Calculated properties

With SevenNet-l3i5 (machine-learned potential), we obtain for LaYLu2O6 [Pm] a volume of 14.1 Å³/atom.

Calculations on HfZr$_3$N$_4$ [Cmmm] with PBEsol yield a volume of 11.7 Å³/atom.

Calculations on ScIn$_2$N$_3$ [Cmc2$_1$] (-1% uniaxial strain along [001]) with PBE yield a volume of 15.4 Å³/atom.

With LDA, we obtain for t-ZrO$_2$ a volume of 10.8 Å³/atom. As measured, it has a volume of 11.16 Å³/atom (diffraction).

Calculations on ordered Mg0.5Zn0.5Sn0.5Ge0.5O3 [R3] (at 4 GPa) with PBEsol yield a volume of 10.4 Å³/atom.

Calculations on Sc$_3$InN$_4$ [R$\bar{3}$m] with PET-OMAD-S+D3(BJ) (machine-learned potential) yield a volume of 11.2 Å³/atom.

Calculations on Hf$_4$ZnSi [I422] (-1% uniaxial strain along [110]) with PBE yield a volume of 19.1 Å³/atom.

With PBEsol, we obtain for HfZr$_2$N$_3$ [P$\bar{3}$m1] a volume of 11.7 Å³/atom.

Calculations on CoFePt$_2$Ni$_4$ [Pmmm] (-1.6% biaxial strain in the (001) plane) with MACE-MPA-0 (machine-learned potential) yield a volume of 12.3 Å³/atom.

With PET-OMAD-S (machine-learned potential), we obtain for Ta$_5$N$_6$ [P6$_3$/mcm] (-0.5% uniaxial strain along [11-20]) a volume of 10.8 Å³/atom. Experiment gives unstrained Ta5N6 (P63/mcm) a volume of 10.92 Å³/atom (diffraction).

With PBEsol, we obtain for InVC2 [R3m] (+3% biaxial strain in the (11-20) plane) a volume of 14.1 Å³/atom.

Calculations on LiGa [Fd-3m] with PBEsol (remark: doubtful) yield a volume of 15.0 Å³/atom. In experiments on it, the volume is 14.67 Å³/atom (diffraction).

Calculations on rhombohedral BaTiO3 [R3m] with rigid-ion Morse (force field) (remark: doubtful) yield a volume of 12.8 Å³/atom. As measured, BaTiO3 (R3m) has a volume of 12.83 Å³/atom (diffraction).

Calculations on TiGaSb [Fdd2] (+1.6% biaxial strain in the (010) plane) with LDA yield a volume of 18.1 Å³/atom.

With PET-OMAD-S (machine-learned potential), we obtain for TiWO$_5$ [Pmn2$_1$] (-0.5% biaxial strain in the (001) plane) a volume of 13.0 Å³/atom.

With PBE+U, we obtain for CrMnSnO6 [P42nm] a volume of 10.8 Å³/atom.

Calculations on rock-salt AgCl [Fm$\bar{3}$m] (+3% biaxial strain in the (110) plane) with vdW-DF yield a volume of 24.6 Å³/atom. When unstrained AgCl (Fm-3m) is measured, the volume is 21.33 Å³/atom (diffraction).

Calculations on Nb3MoO8 [Cmmm] (-1% biaxial strain in the (100) plane) with r2SCAN yield a volume of 11.6 Å³/atom.

Calculations on MgNiFe4O8 [R3m] (-2.4% biaxial strain in the (0001) plane) with MACE-MPA-0 (machine-learned potential) (remark: not the ground state) yield a volume of 10.9 Å³/atom.

With revPBE+D3(BJ), we obtain for inverse perovskite Ba$_3$PbO a volume of 32.9 Å³/atom. Experimentally, it has a volume of 32.54 Å³/atom (diffraction).

Calculations on NaInSTe [Pmm2] with PBE yield a volume of 25.6 Å³/atom.

Calculations on Ni$_4$GeSi$_3$ [R3] (-1% biaxial strain in the (0001) plane) with PBE yield a volume of 11.9 Å³/atom.

With PET-OMat-S (machine-learned potential), we obtain for ScVAs$_2$ [R$\bar{3}$m] (-1.6% biaxial strain in the (0001) plane) a volume of 17.9 Å³/atom.

Calculations on galena (PbS) [Fm-3m] with MS2 yield a volume of 26.2 Å³/atom. Experiment gives it a volume of 25.86 Å³/atom (120 K, diffraction).

With PBEsol, we obtain for CrCuSeTe [P3m1] (+1.6% uniaxial strain along [0001]) a volume of 18.8 Å³/atom.

With MEAM (force field), we obtain for PdNi [Pm$\bar{3}$m] a volume of 13.1 Å³/atom.

Calculations on cubic MoC [Fm$\bar{3}$m] with PBEsol yield a volume of 10.2 Å³/atom.

Calculations on LaYAl$_2$S$_6$ [R32] with vdW-DF-cx yield a volume of 19.9 Å³/atom.

Calculations on MgZn$_2$O$_3$ [Cm] (+0.8% uniaxial strain along [100]) with PET-OMat-S (machine-learned potential) yield a volume of 12.4 Å³/atom.

With MACE-MPA-0 (machine-learned potential), we obtain for LiErSe$_2$ [R$\bar{3}$m] a volume of 23.0 Å³/atom.

Calculations on Ca$_2$BiTaO$_6$ [Pmm2] with SevenNet-0 (machine-learned potential) yield a volume of 16.8 Å³/atom.

Calculations on rock-salt InN [Fm-3m] with PET-OMAD-S (machine-learned potential) yield a volume of 12.6 Å³/atom. Measurements on InN (P63mc) find a volume of 15.39 Å³/atom (diffraction).